Simulation summary

## TaV2N3 (space group Cm)
DFT (PBEsol) results
density of states within about 0.2 eV of the Fermi level: 0.132 states/eV per atom

## Ni2Ge (space group Pnma)
DFT (PBE) results
formation energy: -0.31 eV/atom
experiment: formation enthalpy -26.3 kcal/mol (298 K)

## HfVS4 (space group P-6m2), AFM stacking of FM (10-10) layers
vdW-DF-C09 results
density of states within about 0.4 eV of the Fermi level: 0.506 states/eV per atom
largest spin moment on one atom: 0.001 μB

## HfMoCo2Si2 (space group Pmc21)
WC results
density of states within about 0.4 eV of the Fermi level: 0.588 states/eV per atom

## CuZnCr4O8 (space group I-4m2), (100) in-plane biaxial strain of +3.6%
DFT-LDA results
density of states within about 0.4 eV of the Fermi level: 0.364 states/eV per atom
spin polarisation near the Fermi level: -13.45 %
largest spin moment on one atom: 2.575 μB

## 1T-chromium ditelluride (space group P-3m1)
DFT-LDA results
net magnetic moment: 0.79 μB/atom
experiment: saturation moment per atom 0.5667 μB

## B2 YMg (space group Pm-3m)
PET-MAD-S 1.6 (machine-learned potential) results
volume: 27.8 Å³/atom
experiment: volume 27.37 Å³/atom (diffraction)

## 2H-AgCoO2 (space group P63/mmc), +2.25% biaxial strain in the (0001) plane, other dimensions held
hybrid DFT (HSE06) results
remark: doubtful: the step to a band edge, which was taken from another method's bands, may not hold here
theoretical smallest direct gap: 2.989 eV

## β-silver orthovanadate
HSE06+D3(BJ) results
theoretical smallest direct gap: 2.355 eV

## iron difluoride (space group P42/mnm)
DFT (PBEsol) results
bulk modulus: 112 GPa
experiment: bulk modulus 103.7 GPa (298 K, from measured elastic constants)

## CuPt-ordered In2AsSb
revTPSS results
remark: doubtful: it includes the strain energy of another functional's geometry
formation energy: -0.06 eV/atom

## In3PSb2 (space group I4/mmm)
r²SCAN+rVV10 results
density of states within about 0.2 eV of the Fermi level: 0.566 states/eV per atom

## NbRuSb half-Heusler
DFT (PBE) results
remark: without LO-TO splitting
highest zone-center phonon frequency: 223 cm-1

## RuMoN2 (space group R-3m)
PET-MAD-S 1.6 (machine-learned potential) results
shear modulus (Hill average): 101.3 GPa
Young's modulus (Hill average): 271.4 GPa
elastic constant C11: 456.4 GPa
elastic constant C12: 264.1 GPa
elastic constant C13: 196.2 GPa
elastic constant C33: 359.7 GPa

## BN (space group F-43m)
DFT (r2SCAN) results
bulk modulus: 393 GPa
experiment: bulk modulus 400 GPa (zinc blende, 300 K)

## PdNi3Ge4 (space group Pm)
PET-OMat-S (machine-learned potential) results
formation energy: -0.31 eV/atom

## TaNbMoP3 (space group P3m1)
DFT (r2SCAN) results
remark: doubtful: it includes the strain energy of another functional's geometry
formation energy: -0.91 eV/atom

## MnCoPdNi (space group Pmmm), (001) in-plane biaxial strain of +1%
DFT (PBEsol) results
remark: doubtful
mean Fermi velocity: 2.415 10⁵ m/s

## Pb2ZnSe2Te (space group Immm)
DFT (PBEsol) results
formation energy: -0.36 eV/atom

## ScTaNb2Mn2 (space group Imm2), (001) in-plane biaxial strain of -1%
DFT (PBEsol) results
volume: 15.8 Å³/atom

## RbAgF3 (space group Pm-3m), Pm-3m starting model
SevenNet-0 (machine-learned potential) results
bulk modulus: 42 GPa

## Hf2Ti6CN3 (space group C2/m), [100] axis strained uniaxially by -1.5%
DFT (r2SCAN) results
longest distance from Ti to its first shell of neighbours: 2.164 Å
mean transverse strain: 0.502 %

## CsCl-type MgPd (space group Pm-3m)
SCAN results
volume: 15.5 Å³/atom
experiment: volume 15.19 Å³/atom (diffraction)

## SbBN2 (space group Cmm2)
rev-vdW-DF2 results
density: 5.254 g/cm³
mean distance to the nearest neighbour: 1.621 Å
lattice constant a: 2.807 Å
lattice constant b: 6.170 Å
lattice constant c: 5.861 Å
mean distance from the Sb site to its 3 nearest neighbours: 2.147 Å

## CsLiTa2O6 (space group Fm-3m)
DFT (PBEsol) results
formation energy: -2.55 eV/atom

## TiIrRu2Si4 (space group Pm)
DFT (PBEsol) results
density of states within about 0.2 eV of the Fermi level: 0.419 states/eV per atom

## hcp gold (space group P63/mmc)
SevenNet-0 (machine-learned potential) results
lowest optical phonon at the zone centre (negative if imaginary): 34.69 cm⁻¹

## SiGe3 (space group P-4m2), +1.2% biaxial strain in the (001) plane
hybrid DFT (HSE06) results
theoretical smallest direct gap: 1.076 eV

## LiAg3Ir2O6 (space group C2/m), [010] axis strained uniaxially by -1%
DFT (PBE) results
density of states within about 0.4 eV of the Fermi level: 0.482 states/eV per atom
spin polarisation near the Fermi level: -41.09 %
largest spin moment on one atom: 0.618 μB
energy relative to the unstrained cell: 0.404 meV/atom
uniaxial stress, positive in tension: -0.838 GPa

## Sr3ZnIrO6 (space group R-3c)
DFT (PBEsol) results
largest spin moment on one atom: 0.554 μB
experiment: ordered moment 0.87 μB (rhombohedral A3BB'O6 chain structure, for Ir, 1.5 K, neutron powder diffraction refinement)

## AlGaHfMoO8 (space group Cm), -1.2% biaxial strain in the (010) plane
DFT (PBEsol) results
energy relative to the unstrained cell: 4.086 meV/atom
mean in-plane stress, positive in tension: -4.247 GPa

## titanium monoaluminide (space group R-3m)
DFT-LDA results
formation energy: -0.21 eV/atom
experiment: TiAl (γ, P4/mmm): formation enthalpy -75.32 kJ/mol (300 K)